{"formula": "Ba2AuInCl8", "sg": "P4mm", "xc": "DFT-PBE", "remark": "doubtful: it includes the strain energy of another functional's geometry", "formation energy [eV/atom]": -1.56}
{"formula": "SrCuSb", "sg": "P6_3/mmc", "case": "+1% isotropic strain within the (0001) plane", "xc": "DFT-r2SCAN", "lattice constant a [Å]": 4.559, "lattice constant c [Å]": 8.835, "density [g/cm³]": 5.701, "mean distance to the nearest neighbour [Å]": 2.900, "shortest distance from Sb to its first shell of neighbours [Å]": 2.632, "longest distance from Sb to its first shell of neighbours [Å]": 2.632, "expt.": "unstrained SrCuSb (P63/mmc): a = 4.527, c = 8.752 Å (powder, X-ray diffraction)"}
{"formula": "CdCl2-type CoCl2", "sg": "R-3m", "case": "uniaxial strain ε = +0.8% along [11-20]", "xc": "vdW-DF-cx", "magnetic moment [μB/atom]": 1.00}
{"formula": "SrCo2O3", "sg": "Cmmm", "case": "+1.6% isotropic strain within the (010) plane", "xc": "CHGNet 0.3.0 (machine-learned potential)", "remark": "doubtful: it relaxed to a cell whose proportions differ from the given one's by over 8%", "volume [Å³/atom]": 14.1}
{"formula": "ordered Ta0.2Nb0.8N", "sg": "P-6m2", "xc": "DFT-PBEsol", "lowest optical phonon at the zone centre (negative if imaginary) [cm⁻¹]": 103.6}
{"formula": "LiBiPb2O6", "sg": "R3", "case": "-0.5% isotropic strain within the (0001) plane", "xc": "AM05", "calculated band gap [eV]": 0.79}
{"formula": "InGaSSe", "sg": "R3m", "xc": "r2SCAN+rVV10", "hole mass (harmonic mean over directions) [m_e]": 0.287}
{"formula": "ordered SnS1.5Te0.5", "case": "sheet", "xc": "DFT-HSE06", "remark": "doubtful: the cells may differ in a second way, such as a distortion that only some of them made, so their differences needn't come from the stated change", "electron affinity [eV]": 5.13}
{"formula": "CsMnP", "sg": "P4/nmm", "case": "no spin", "xc": "DFT-PBE", "density of states within about 0.4 eV of the Fermi level [states/eV per atom]": 1.294}
{"formula": "SrAl2HfO6", "sg": "Imm2", "xc": "PW91", "calculated band gap [eV]": 4.05}
{"formula": "NiSi2", "sg": "Fm-3m", "xc": "LAK", "density of states within about 0.2 eV of the Fermi level [states/eV per atom]": 0.271, "mean Fermi velocity [10⁵ m/s]": 6.666}
{"formula": "Ti2Sn2S5Se3", "sg": "Pm", "case": "uniaxial strain ε = -2.4% along [100]", "xc": "rev-vdW-DF2", "volume [Å³/atom]": 22.1}
{"formula": "Bi2Te2Se", "case": "sheet", "xc": "PBE0@PBE", "calculated smallest direct gap [eV]": 2.257}
{"formula": "GdCuAs2", "sg": "P4/nmm", "xc": "r2SCAN+D4", "magnetic moment [μB/atom]": 1.74}
{"formula": "half-Heusler HoNiSb", "xc": "HSE03", "largest spin moment on one atom [μB]": 3.574}
{"formula": "B2 TaW", "xc": "DFT-PBEsol", "density of states within about 0.4 eV of the Fermi level [states/eV per atom]": 0.710}